Simulation summary

Calculations on InAs with PET-OMat-S (machine-learned potential) yield a VRH shear modulus G of 26.13 GPa, a Young's modulus (Voigt–Reuss–Hill average) of 66.55 GPa, an elastic constant C11 of 72.17 GPa, an elastic constant C12 of 37.38 GPa, an elastic constant C44 of 34.32 GPa and a polycrystalline Poisson's ratio ν (Hill average) of 0.274. As measured, it has a shear modulus of 29.5 GPa (isotropic average of measured elastic constants), a Young's modulus of 74 GPa, a C11 of 83.29 GPa (single crystal, 293 K), a C12 of 45.26 GPa, a C44 of 39.59 GPa (zincblende, 298 K, n-type, ultrasound) and a Poisson's ratio of 0.3.

Calculations on SiGe3 (P-4m2) with SevenNet-l3i5 (machine-learned potential) yield a VRH shear modulus G of 33.36 GPa, a Young's modulus (Voigt–Reuss–Hill average) of 86.75 GPa, a mixing enthalpy (reference states: Si and Ge, both in space group Fd-3m) of 2.126 meV atom⁻¹, a polycrystalline Poisson's ratio ν (Hill average) of 0.300, a longitudinal acoustic velocity (polycrystalline average) of 5.110 km s⁻¹ and a polycrystalline transverse sound velocity of 2.730 km s⁻¹.

With PET-MAD-S 1.6+D3(BJ) (machine-learned potential), we obtain for ZnGeBr6 (R3) a VRH shear modulus G of 10.23 GPa, a Young's modulus (Voigt–Reuss–Hill average) of 26.00 GPa, an elastic constant C11 of 51.90 GPa, an elastic constant C12 of 20.61 GPa, an elastic constant C13 of 3.65 GPa and an elastic constant C33 of 26.65 GPa.

With PET-MAD-S 1.6+D3(BJ) (machine-learned potential), we obtain for Zr2Br5Cl3 (P1) a VRH shear modulus G of 7.44 GPa, a Young's modulus (Voigt–Reuss–Hill average) of 18.61 GPa, a Γ-point frequency of the computational cell's topmost phonon branch of 376.3 cm-1, an alloy formation enthalpy from the P2/c parent compounds ZrCl4 and ZrBr4 of -0.933 meV atom⁻¹ and a polycrystalline Poisson's ratio ν (Hill average) of 0.250.

Calculations on InGaAlP3 (P3m1) with MACE-MPA-0 (machine-learned potential) yield a VRH shear modulus G of 38.11 GPa, a Young's modulus (Voigt–Reuss–Hill average) of 98.78 GPa, an elastic constant C11 of 136.8 GPa, an elastic constant C12 of 52.79 GPa, an elastic constant C13 of 47.21 GPa and an elastic constant C33 of 158.7 GPa.

Calculations on Ti3W3Al2C4 (P-3m1) with SevenNet-0 (machine-learned potential) yield a VRH shear modulus G of 42.74 GPa, a Young's modulus (Voigt–Reuss–Hill average) of 118.6 GPa, an elastic constant C11 of 260.6 GPa, an elastic constant C12 of 146.6 GPa, an elastic constant C13 of 138.1 GPa and an elastic constant C33 of 227.0 GPa.

With SevenNet-0 (machine-learned potential), we obtain for Mn2PtNi9 (Cmmm) a VRH shear modulus G of 59.97 GPa, a Young's modulus (Voigt–Reuss–Hill average) of 162.9 GPa, a polycrystalline Poisson's ratio ν (Hill average) of 0.358, a longitudinal acoustic velocity (polycrystalline average) of 5.207 km s⁻¹, a polycrystalline transverse sound velocity of 2.445 km s⁻¹ and a Θ_D (elastic) of 363.1 K.

Calculations on Ge4SnSiN8 (Pm) with MACE-MPA-0 (machine-learned potential) yield a VRH shear modulus G of 57.77 GPa, a Young's modulus (Voigt–Reuss–Hill average) of 154.1 GPa, a Γ-point frequency of the computational cell's topmost phonon branch of 861.9 cm-1 and an alloy formation enthalpy from the Pm parent compounds Ge2SiN4 and Ge2SnN4 of 24.59 meV atom⁻¹.

With DFT (PBEsol), we obtain for Sr2HfTiO6 (P4mm) a VRH shear modulus G of 91.93 GPa, a Young's modulus (Voigt–Reuss–Hill average) of 230.8 GPa, an elastic constant C11 of 309.9 GPa, an elastic constant C12 of 117.9 GPa, an elastic constant C13 of 87.85 GPa and an elastic constant C33 of 230.9 GPa.

Calculations on In2PSb (R-3m) with PET-OMAD-S (machine-learned potential) yield a VRH shear modulus G of 22.95 GPa, a Young's modulus (Voigt–Reuss–Hill average) of 61.16 GPa, an elastic constant C11 of 98.20 GPa, an elastic constant C12 of 42.45 GPa, an elastic constant C13 of 46.55 GPa and an elastic constant C33 of 81.66 GPa.

Calculations on LaTiGe2 (Cmcm) with SevenNet-l3i5 (machine-learned potential) yield a VRH shear modulus G of 26.49 GPa, a Young's modulus (Voigt–Reuss–Hill average) of 71.67 GPa, a polycrystalline Poisson's ratio ν (Hill average) of 0.353, a longitudinal acoustic velocity (polycrystalline average) of 4.322 km s⁻¹, a polycrystalline transverse sound velocity of 2.060 km s⁻¹ and a Θ_D (elastic) of 245.9 K.

With MACE-MPA-0 (machine-learned potential), we obtain for Al (Fm-3m) a VRH shear modulus G of 27.56 GPa, a Young's modulus (Voigt–Reuss–Hill average) of 74.33 GPa, an elastic constant C11 of 115.0 GPa, an elastic constant C12 of 65.06 GPa, an elastic constant C44 of 29.42 GPa and a polycrystalline Poisson's ratio ν (Hill average) of 0.348. Experimentally, it has a shear modulus of 26 GPa (bulk), a Young's modulus of 70 GPa (fcc), a C11 of 106.75 GPa (single crystal, 298 K), a C12 of 60.7 GPa (300 K), a C44 of 28 GPa (fcc) and a Poisson's ratio of 0.33 (fcc).

With MACE-MPA-0 (machine-learned potential), we obtain for Mn6ZnGaN2 (Fm-3m) a VRH shear modulus G of 81.14 GPa, a Young's modulus (Voigt–Reuss–Hill average) of 204.2 GPa, a Γ-point frequency of the computational cell's topmost phonon branch of 582.7 cm-1 and an alloy formation enthalpy from the Pm-3m parent compounds Mn3GaN and Mn3ZnN of -8.006 meV atom⁻¹.

Calculations on Mg3Zn2CdS3Se3 (Cm) with PET-MAD-S 1.6 (machine-learned potential) yield a VRH shear modulus G of 22.16 GPa, a Young's modulus (Voigt–Reuss–Hill average) of 58.74 GPa, a Γ-point frequency of the computational cell's topmost phonon branch of 345.7 cm-1, an alloy formation enthalpy from the R3m parent compounds MgZnSSe and MgCdSSe of -4.400 meV atom⁻¹, a polycrystalline Poisson's ratio ν (Hill average) of 0.325 and a longitudinal acoustic velocity (polycrystalline average) of 4.748 km s⁻¹.

With PET-OMAD-S (machine-learned potential), we obtain for Si3Ge5 (P-43m) a VRH shear modulus G of 44.48 GPa, a Young's modulus (Voigt–Reuss–Hill average) of 110.6 GPa, a mixing enthalpy (reference states: Si and Ge, both in space group Fd-3m) of 11.19 meV atom⁻¹, a polycrystalline Poisson's ratio ν (Hill average) of 0.243, a calculated Vickers hardness (empirical relation) of 6.716 GPa and a longitudinal acoustic velocity (polycrystalline average) of 5.515 km s⁻¹.

With PET-OMat-S (machine-learned potential), we obtain for CrMoCN (P-6m2) a VRH shear modulus G of 213.1 GPa, a Young's modulus (Voigt–Reuss–Hill average) of 529.8 GPa, an elastic constant C11 of 552.7 GPa, an elastic constant C12 of 186.2 GPa, an elastic constant C13 of 215.2 GPa and an elastic constant C33 of 814.9 GPa.